Computed values

monoclinic ZnHgSe₂ in Cm / Stillinger-Weber (force field) / compression modulus: 58 GPa
orthorhombic Mg₃Y₂CuAu in Amm2 / PET-OMat-S (machine-learned potential) / compression modulus: 49 GPa
rhombohedral La₈Sb₅S₃ in R-3m / r²SCAN / compression modulus: 63 GPa
cubic Ta₃Nb₅ in Im-3m / HSE / compression modulus: 191 GPa
rhombohedral Mn₂AuN in R-3m / PET-OMat-S (machine-learned potential) / compression modulus: 144 GPa
tetragonal YPt₂Cu in I4/mmm / MACE-MPA-0 (machine-learned potential) / compression modulus: 143 GPa
tetragonal BaCa₃Sb₂O in I4mm / r²SCAN / compression modulus: 39 GPa
BaSn2Te3 in C2/c / PET-OMat-S (machine-learned potential) / compression modulus: 25 GPa
orthorhombic Sc₄P₃S in Cmmm / HSE / compression modulus: 106 GPa
hexagonal BaRh₆Si₄ in P-6m2 / PET-OMat-S (machine-learned potential) / compression modulus: 167 GPa
monoclinic K₄TlInCl₆ in C2/m / r²SCAN / compression modulus: 20 GPa
monoclinic Sc₂Mo₂C₃ in C2/m / PET-OMat-S (machine-learned potential) / compression modulus: 165 GPa
tetragonal Hf₃MnIr₂ in P4/mmm / PET-OMat-S (machine-learned potential) / compression modulus: 185 GPa
orthorhombic Lu₃NbO₇ in Cmcm / SevenNet-0 (machine-learned potential) / compression modulus: 146 GPa
trigonal Rb₂KNb₃O₉ in P3m1 / N12 / compression modulus: 99 GPa
tetragonal IrPtSn₄ in P4/mmm / PET-MAD-S 1.6 (machine-learned potential) / compression modulus: 95 GPa
Ba2Ta2O7 in C2/m / GGA-PBEsol / compression modulus: 56 GPa
ZrTi3B2 in Cm / r²SCAN / compression modulus: 148 GPa
tetragonal TiNbSb in P4/nmm / GGA-PBEsol / compression modulus: 148 GPa
tetragonal Cr₂Pd₅Pt in I4/mmm / r²SCAN (remark: not the ground state) / compression modulus: 172 GPa
hexagonal CaNi₄Ga₆ in P-6m2 / GGA-PBEsol / compression modulus: 118 GPa
tetragonal PbCd₂HgSe₄ in I-42m / MACE-MPA-0 (machine-learned potential) / compression modulus: 34 GPa
cubic VPd₃ in Pm-3m / SevenNet-l3i5 (machine-learned potential) / compression modulus: 178 GPa; vs expt.: VPd3 (I4/mmm): bulk modulus 180.3 GPa (ultrasonic sound velocities at 10 MHz)
NiCu2Zn3 in P4/mmm / GGA-PBEsol / compression modulus: 145 GPa
Nb3MoRu2 in P4/mmm / GGA-PBEsol / compression modulus: 246 GPa
orthorhombic Ti₄Hf₂Ir₄Co₂AlGa₃ in Fmm2 / PET-OMat-S (machine-learned potential) / compression modulus: 164 GPa
CdAl4As4Se in R3m / GGA-PBEsol / compression modulus: 68 GPa
triclinic Ag₄Cd₂Si₂SeSTe₆ in P1 / PET-OMAD-S (machine-learned potential) / compression modulus: 47 GPa
monoclinic TaNbSnTe₆ in Cm / r2SCAN+rVV10 / compression modulus: 31 GPa
trigonal Li₂TiF₆ in P-31m / GGA-PBEsol / compression modulus: 64 GPa
trigonal HfNiAuAl in P-3m1 / MACE-MPA-0 (machine-learned potential) / compression modulus: 156 GPa
cubic CuMn₂S₄ in Fd-3m / PET-OMat-S (machine-learned potential) / compression modulus: 103 GPa